DFT results

purple plague (AuAl2) by SCAN -> average volume per atom 17.8 Å³ per atom; vs experiment: volume = 18.00 Å³/atom (diffraction)
CaIr2SiGe in I4mm by DFT-HSE06 -> average volume per atom 17.2 Å³ per atom